Calculated properties

CuCrAsBr(11-20) (R3m, rhombohedral), 5.6 Å thick film | DFT-PBE | largest atomic spin magnetic moment: 3.398 Bohr magnetons
W2Te3S, sheet | DFT-PBE (remark: doubtful) | work function: 4.5 eV
dhcp aluminum, neutral Vac_{Al} (site 2 of 2), pure-element reservoirs, 48-atom supercell | AM05 | defect formation energy: 0.8 eV
hexagonal MnFeP (P-62m) | revTPSS | density of states N(E) averaged over approximately E_F ± 0.4 eV: 0.526 states/eV per atom | near-E_F spin polarization: -51.26 % | largest atomic spin magnetic moment: 2.939 Bohr magnetons; vs measured: MnFeP (Pnma): ordered moment = 2.6 μB (for Mn)
CdZnCl4 (cadmium zinc chloride), sheet | HSE06@PBE | conduction band minimum below the vacuum level: 3.6 eV
MoSeTe (P3m1, trigonal), sheet, N = 4 layers | optB88-vdW (remark: doubtful: the k-points may have missed a band edge, or a crossing of bands) | conduction band minimum below the vacuum level: 4.2 eV
Zn2SSe (R3m, rhombohedral), neutral Vac_{Se}, pure-element reservoirs, 28-atom supercell | DFT (LDA) (remark: doubtful: it includes the strain energy of another functional's geometry) | defect formation energy: 3.3 eV
HfZr2N3 (hafnium zirconium nitride) (P21/m, monoclinic) | DFT-PBE | minimum atomic pair distance r_min: 2.245 Å
MnSe (Fm-3m), (001) surface, 12.8 Å film | DFT-r2SCAN | total magnetic moment per atom: 2.4 μ_B/atom
Ni2MnIn (Fm-3m), (110) surface, 4.2 Å film | RPBE | total magnetic moment per atom: 1.1 μ_B/atom
Hf4TiSnSiGeO16 (Pmmm, orthorhombic) | DFT-PBE (remark: doubtful: the cell and its end members may not have kept one structure) | excess enthalpy over a mechanical mixture of Pmmm Hf4Sn2SiGeO16 and Pmmm Hf4Ti2SiGeO16: 6.228 meV per atom
LaTiSi2 (lanthanum titanium silicide) (Pmn21, orthorhombic), (110) surface, 10.1 Å thick film | DFT-PBEsol | density of states N(E) averaged over approximately E_F ± 0.2 eV: 0.775 states/eV per atom